At the DFT (LDA) level, rutile-type TiO<sub>2</sub> (epitaxial (110) film, -3% misfit strain, C2/m phase, ideal rutile frame with a ≤ b) (remark: not checked against measurements; functionals give different space groups) shows a lattice parameter along the a axis of 4.481 angstrom, a b lattice parameter of 4.574 angstrom, a unit-cell edge length c of 2.832 angstrom, a cell volume per formula unit of 28.98 Å^3 and a largest departure of a unit-cell angle from 90° of 2.8 degrees. At the DFT-r2SCAN level, CdPd3O4 (Pm-3n) shows a unit-cell edge length a of 5.757 angstrom. Measurements on it find a = 5.742 Å (diffraction).